Computed values

Within vdW-DF2, NbMo₂ [Fmmm, orthorhombic] is found to have a lowest Γ-point phonon frequency excluding acoustic modes (imaginary reported as negative) of 135.2 cm-1. LaMnGa [P4/nmm, tetragonal] was studied in HSE06 (remark: not the ground state; doubtful; without LO-TO splitting), where its maximum zone-center phonon frequency (no LO-TO splitting) equals 185 cm-1. Within r²SCAN, Cs₂Rb₂OI₂ [I4/mmm, tetragonal] is found to have an electron effective mass m* of 0.36 m_e. Within HSE06, BaSrGa₄O₈ [P-31m, trigonal] is found to have a mass density of 5.128 g/cm³, an average nearest-neighbor distance ⟨d_NN⟩ of 1.968 Å, a lattice parameter a of 5.391 Å, a cell length c of 8.128 Å and an average Ga-site bond length (4 nearest neighbors) of 1.839 Å. Within r²SCAN, GaAlP2 [I-42d] is found to have a formation energy of -0.63 eV/atom. Within SevenNet-0 (machine-learned potential), Sc₃GaInN₅ [Imm2, orthorhombic] is found to have a formation energy of -1.14 eV/atom. SrAg₂PbGe [C2, monoclinic] was studied in PBEsol, where its mean density of states in a window of roughly ±0.4 eV centred on E_F equals 0.310 states/eV per atom. BaAl2S4 [Cccm] was studied in r²SCAN, where its electron effective mass m* equals 0.69 m_e. Within PET-OMat-S (machine-learned potential), La₂ZnO₄ [I4/mmm, tetragonal] is found to have a mean atomic volume of 14.9 Å³ per atom. Within PBEsol, stannite Cu₂CdSiTe₄ [I-42m, tetragonal] ((001)-plane biaxial strain: +1.5%) is found to have a mean atomic volume of 27.6 Å³ per atom. In2Al4P3As3 [P3m1] was studied in HSE06, where its calculated band gap equals 2.11 eV. SrSiN₂ [I-42d, tetragonal] (lattice parameters set to SrGeN₂ values) was studied in HSE06, where its calculated band gap equals 4.32 eV. Experiment gives unstrained SrSiN2 (P21/c) an optical gap of 4.2 eV (roughly, at an unstated temperature).